| formula | symmetry | method | remark | result | observed |
|---|---|---|---|---|---|
| Heusler Ni2MnSn | Fm-3m | r2SCAN meta-GGA | - | magnetization M 1.11 μB per atom | saturation moment per atom = 0.97 μB (low-temperature magnetization) |
| MgTiH3 | Cmcm | GGA-PBEsol | - | theoretical density 2.826 g/cc; ⟨d_NN⟩ 1.875 angstrom; a-axis lattice constant 3.024 angstrom; unit-cell edge length b 11.98 angstrom; lattice constant c 4.880 angstrom; ⟨d⟩ from the Ti site to its 7 NNs 1.889 angstrom | - |
| HfWN2 | P-3m1 | AM05 | doubtful: it includes the strain energy of another functional's geometry | E_form -0.88 eV atom⁻¹ | - |
| SrZrO2Te | P4/mmm | GGA-PBEsol | - | min. optical phonon freq. at Γ (imag. as negative) -144.1 cm^-1; mean electronic dielectric constant ε_∞ 7.260; polarization-averaged long-wavelength refractive index 2.694 | - |